At the DSH level, Ruddlesden-Popper Ba2ZrO4 (space group I4/mmm) shows a calculated smallest direct gap of 6.079 eV.

At the DFT-r2SCAN level, GeSe2 (space group I-42d) (at 8 GPa) shows a hole mass (harmonic mean over directions) of 0.312 m_e.

At the evGW0@r²SCAN level, InAlAs2 (space group P3m1) (-3% biaxial strain in the (11-20) plane, other dimensions held) shows a calculated smallest direct gap of 1.915 eV.

According to rev-vdW-DF2, NaCoCl3 (space group Cmc21) (remark: doubtful) has a mean electron effective mass of 3.52 electron masses.

According to MACE-MPA-0 (machine-learned potential), BaGe4O9 (space group P321, No. 150) (+0.8% (11-20) biaxial strain) has an energy relative to the unstrained cell of 0.881 meV/atom and a mean in-plane stress, positive in tension of 1.267 GPa.

According to DFT-r2SCAN, Cu7Ag (space group Fm-3m, No. 225) has a lattice constant a of 7.316 Å, a density of 9.375 g/cm³ and a mean distance to the nearest neighbour of 2.587 Å.

According to PET-MAD-S 1.6 (machine-learned potential), Nb2MoSiGe5 (space group C2, No. 5) has a lowest optical phonon at the zone centre (negative if imaginary) of 125.1 cm⁻¹.

At the TASK level, Sr2PtAuGa12 (space group I4/mmm, No. 139) shows a density of states within about 0.4 eV of the Fermi level of 0.239 states/eV per atom.

According to DFT-r2SCAN, Ga2AlB2N5 (space group R3m, No. 160) has a hole mass (harmonic mean over directions) of 0.779 m_e.

At the MACE-MPA-0 (machine-learned potential) level, CaAlCl5 (space group C2/c, No. 15) shows a formation energy of -1.93 eV per atom.

According to DFT-PBEsol, Lu3NbO7 (space group Pnma, No. 62) has a transverse speed of sound in a polycrystal of 3.016 km/s and an elastic Debye temperature of 430.4 K.

When unstrained MnTe2 (Pa-3) is measured, the volume is 27.89 Å³/atom (diffraction). According to r²SCAN+rVV10, MnTe2 (space group Cmce) (-1.6% biaxial strain in the (001) plane) has a volume of 26.7 Å³ per atom.

According to DFT-PBEsol, SrSnOSe2 (space group P212121, No. 19) has a mean electron effective mass of 0.24 electron masses.

According to DFT-HSE06, MnNiF6 (space group R-3, No. 148) has a calculated band gap of 3.77 eV.

At the DFT-r2SCAN level, Ta2Mo4C3 (space group C2/m, No. 12) (-2.4% (001) biaxial strain) shows a density of states within about 0.2 eV of the Fermi level of 0.391 states/eV per atom, an energy relative to the unstrained cell of 24.11 meV/atom and a mean in-plane stress, positive in tension of -13.10 GPa.

Experiment gives unstrained MnCoGe (Pnma) a saturation moment per atom of 1.387 μB (polycrystal, 5 K, SQUID magnetometry). According to DFT-PBEsol, TiNiSi-type MnCoGe (+1.12% [100]/[001] shear strain) has a net magnetic moment of 1.21 μB per atom.

At the SCAN+rVV10 level, YInAl2N4 (space group C2/m, No. 12) (remark: doubtful) shows a mean electron effective mass of 0.51 electron masses.

According to DFT (LDA), InAlS2 (space group I4/mcm, No. 140) (remark: doubtful: it includes the strain energy of another functional's geometry) has a formation energy of -0.97 eV per atom.

According to PET-OMat-S (machine-learned potential), CoRuAs (space group F-43m, No. 216) (remark: without LO-TO splitting) has a highest zone-center phonon frequency of 268 cm⁻¹.

At the DFT-PBEsol level, ZnY2SnN4 (space group I-42m, No. 121) shows a density of 5.580 g/cm³, a mean distance to the nearest neighbour of 2.128 Å, a lattice constant a of 5.052 Å, a lattice constant c of 9.745 Å and a mean distance from the Sn site to its 4 nearest neighbours of 2.092 Å.

At the r²SCAN+D3(BJ) level, Ti3STe5 (space group P3m1, No. 156) shows a density of states within about 0.2 eV of the Fermi level of 0.405 states/eV per atom.

At the DFT-PBEsol level, Gd2Mn2O7 (space group C2/m) (-3.6% uniaxial strain along [100]) shows a longest distance from Gd to its first shell of neighbours of 2.305 Å and a mean transverse strain of 1.889 %.

At the WC level, SrZnGe2O6 (space group R-3, No. 148) shows a calculated smallest direct gap of 3.079 eV.

At the DFT-r2SCAN level, nickeline (NiAs) (space group P63/mmc) (remark: without LO-TO splitting) shows a highest zone-center phonon frequency of 285 cm⁻¹.

According to EAM (force field), Fe2Co3Pt2Ni (space group Pmm2, No. 25) has a lowest optical phonon at the zone centre (negative if imaginary) of 70.84 cm⁻¹.

At the PBEsol+D3(BJ) level, Li4Sr4As3P (space group Pm) shows a mean electron effective mass of 0.47 electron masses.

According to DFT-r2SCAN, CsY2H7 (space group Cmmm, No. 65) (remark: doubtful) has a hole mass (harmonic mean over directions) of 1.286 m_e.

At the r²SCAN+rVV10 level, Mg7CuO8 (space group P4/mmm, No. 123) shows a volume of 9.2 Å³ per atom.

At the DFT (LDA) level, In2SnN (space group P63/mmc, No. 194) (remark: doubtful: it includes the strain energy of another functional's geometry) shows a formation energy of 0.12 eV per atom.

At the DFT-HSE06 level, Cr3Pt5 (space group P4/mmm, No. 123) (in the unit cell of V3Pt5) shows a net magnetic moment of 1.28 μB per atom.

At the DFT-PBEsol level, Fe2CoNi4 (space group Imm2, No. 44) shows a volume of 10.6 Å³ per atom.

At the DFT (LDA) level, SrCF (space group C2/m, No. 12) (-1.5% (001) biaxial strain) shows a calculated band gap of 3.50 eV.